Crystal  Space group  Case  Theory  Remark  Result  expt.
orthorhombic Ta$_{2}$O$_{5}$  Pmm2  -  PBEsol  -  mean atomic volume 12 Å3/atom  Ta2O5 (Pmmm): volume 12.73 Å³/atom (diffraction)
orthorhombic HfTiN  Cmmm  -  r2SCAN  -  mean atomic volume 14 Å3/atom  -
cubic CoAl  Pm$\bar{3}$m  same cell size and shape as RuAl  PBE  -  net magnetic moment μ 0.1 Bohr magnetons per atom  -
tetragonal RhCoAl$_{2}$  P4/mmm  -  PBE  doubtful: it includes the strain energy of another functional's geometry  ΔE$_{f}$ -0.8 eV atom⁻¹  -
B2 MnAu  -  (111)-plane biaxial strain: +3%, cell clamped out of plane  PBEsol  -  net magnetic moment μ 0.0 Bohr magnetons per atom  -
tetragonal Ba$_{2}$ZrPbO$_{6}$  P4/mmm  -  PBE  -  ΔE$_{f}$ -2.5 eV atom⁻¹  -
CaZn2O3  R3  at 5 GPa  PBEsol  doubtful  hole effective mass m$_{h}$* harmonically averaged over directions 3.765 m₀  -
orthorhombic W$_{2}$MoS$_{9}$  Cmmm  -  HSE06  -  theoretical band gap 0.0 eV  -
tetragonal LiSbSe$_{2}$  I4$_{1}$/amd  +0.75% isotropic strain within the (100) plane  r2SCAN  -  strain energy E$_{s}$ 0.690 meV/atom; ⟨σ$_{∥}$⟩ (tension positive) 0.801 GPa  -
V2SnPbH2  Pmm2  -  PET-OMat-S (machine-learned potential)  -  wavenumber of the lowest-lying optical phonon at the Brillouin zone centre (negative if imaginary) 83.05 cm-1  -
monoclinic ordered PtS$_{0.5}$Se$_{1.5}$  P2/m  -3% uniaxial deformation along [010]  optB88-vdW  -  theoretical band gap 0.0 eV  -
CeNiSi2  Cmcm  -2% biaxial strain in the (001) plane  MACE-MPA-0 (machine-learned potential)  -  mean atomic volume 17 Å3/atom  -
CsAgF2  R-3m  -  PBE  doubtful  hole effective mass m$_{h}$* harmonically averaged over directions 2.652 m₀  -
monoclinic LiPSe$_{2}$  Cc  same cell size and shape as LiAsSe$_{2}$  GW (G0W0 from PBE)  -  theoretical band gap 1.8 eV  -
Mg4Ta2S9  P-3c1  -  PBEsol  -  elastic Debye temperature θ$_{D}$ 250.2 K  -
Nb4Te3SSe4  -  sheet, +3.2% uniaxial strain along a shortest lattice vector  PBEsol  doubtful  workfunction 4.9 eV  -